How well do first-principles methods describe TiP3O9 (Cc)?

Volume
- calculated, r2SCAN+U: 12.72 Å³/atom
- calculated, DFT-r2SCAN: 12.67 Å³/atom
- experiment: 12.60 Å³/atom (298 K, diffraction)